Simulation summary

| compound | space group | system | functional | remark | result | measured |
|---|---|---|---|---|---|---|
| Ga3YN4(11-1) slab | Cm, monoclinic | - | r2SCAN | - | surface energy γ 1.23 J/m2 | - |
| olivine ScLiGeO4 | - | - | HSE06 | - | calculated E_g 5.98 eV | - |
| NdSe2 | P21/c | - | r2SCAN | 4f moments left out | net spin moment 0.00 μ_B/atom | - |
| WBa15P48 | P1, triclinic | - | HSE06 | - | calculated E_g 1.04 eV | - |
| ullmannite-type IrSbSe | - | - | r2SCAN | - | atomic volume 20.1 Å3/atom | - |
| In4Te3 | Pnnm | interstitial Mg | the study of a defect (r²SCAN+rVV10, against HSE06's band edges) | - | ΔE_f of the defect at midgap under optimal growth conditions for its formation 0.58 eV; interstitial formation energy at mid-gap (elemental reference) -0.59 eV | - |
| CaNiSi2O6 | C2/c | - | r²SCAN+U, with HSE06's ε∞ | - | static dielectric constant κ 8.2 | static permittivity = 9.05 (ceramic, at 1 MHz, 94.8% dense, not porosity corrected) |
| Co3Mg2Si | P6_3/mmc, hexagonal | - | r2SCAN | - | enthalpy of formation -0.20 eV atom⁻¹ | - |
| Ti3ZrBa4O12 | I4mm, tetragonal | - | r2SCAN | - | net spin moment 0.00 μ_B/atom | - |
| Rh8ThLuB8(001) slab | P-4m2, tetragonal | - | r2SCAN | on (001), nearest to B and Th | r2SCAN energy of CH4 fragments coadsorbed on neighboring sites 0.32 eV | - |
| In4CuLi | I4/mcm, tetragonal | - | r2SCAN | - | G-modulus 10 GPa; E 28 GPa | - |
| spinel Sc2MgTe4 | - | interstitial H | r²SCAN+rVV10, against HSE06's band edges | - | trap depth of the deepest defect level, relative to the nearest band edge 0.34 eV; defect donor level below the conduction band edge 0.34 eV; acceptor level position above E_v 0.79 eV | - |
| Ru3Co(10-11) slab | P6_3/mmc, hexagonal | - | r2SCAN | - | surface energy γ 2.97 J/m2 | - |
| Rb2SiTe5 | I4/mcm, tetragonal | - | HSE06 | - | calculated minimum direct band gap 1.32 eV; calculated band gap with SOC 1.10 eV | - |
| FeTiP | Pnma, orthorhombic | - | r2SCAN | - | crystallographic density D_x 5.93 g/cm3; decomposition energy (negative if stable) 16 meV/atom; atomization energy per atom 5.23 eV atom⁻¹; Fermi-level density of states 0.57 per eV per atom | - |
| AgS2(100) slab | Pa-3, cubic | - | r2SCAN | - | WF 5.31 eV | - |
| CaTl2Se2 | Ibam, orthorhombic | - | r²SCAN+rVV10 | - | enthalpy of formation -0.97 eV atom⁻¹ | - |
| CdAg2SiSe2S2(010) slab | Pc, monoclinic | slab: large | the study of adsorption in HSE06 (starting from r²SCAN's structures) | at this coverage | HSE06 ΔE_ads(H) 1.13 eV | - |
| Sr3RhC3N3 | P6_3/m, hexagonal | - | HSE06 | - | calculated E_g 1.44 eV | - |
| Zr4C3 | C2/m, monoclinic | - | PBEsol | - | calculated E_g 0.00 eV | - |
| Ga2Zr5C3 | R-3m, rhombohedral | interstitial H | r2SCAN | - | E_b of one added H atom 0.31 eV; volume change on inserting one H atom -1.2 Å^3; Δμ_tot of the cell upon incorporation of a single H atom 0.00 μ_B | - |
| CdZnSi2P4 | I-4 | - | r²SCANh | - | net spin moment 0.00 μ_B/atom | - |
| Li2GeTe3 | Imm2, orthorhombic | - | r²SCAN+rVV10 | - | net spin moment 0.00 μ_B/atom | - |
| La2NiO4 | Cmce | neutral O vacancy | r²SCAN+U | - | formation energy of a vacancy of the most electronegative species 5.13 eV; vacancy-induced change in total magnetic moment 0.00 μ_B | - |
| CaLaFeWO6 | P1 | - | r²SCAN+U | - | net spin moment 0.00 μ_B/atom | - |
| Ga2Mn2Ge(100) slab | C2/m, monoclinic | - | r2SCAN | - | surface energy γ 1.14 J/m2 | - |
| Ti3MoGa2 | P-3m1 | - | PBEsol | - | atomic volume 15.2 Å3/atom | - |
| Be2GeSiN4 | I-4, tetragonal | - | a search for surface states (r²SCAN) | may differ on a face or cut of like energy | calculated intrusion of empty surface bands into the bulk gap 0.94 eV; calculated energy by which filled surface states extend into the bandgap 0.58 eV; calculated part of the energy gap E_g taken up by surface states 1.52 eV | - |
| Pt15SiB16 | Cm, monoclinic | - | r2SCAN | - | G-modulus 61 GPa; E 164 GPa | - |
| VZn2O4 | Imma, orthorhombic | - | r²SCAN+U | - | G-modulus 63 GPa; E 168 GPa | - |
| Tm4Li3Te8 | P-3m1, trigonal | - | r²SCAN+rVV10 | - | enthalpy of formation -1.44 eV atom⁻¹ | - |
| GaFe | P4/mmm, tetragonal | - | r2SCAN | - | atomic volume 12.9 Å3/atom | GaFe (R-3m): volume = 13.33 Å³/atom (diffraction) |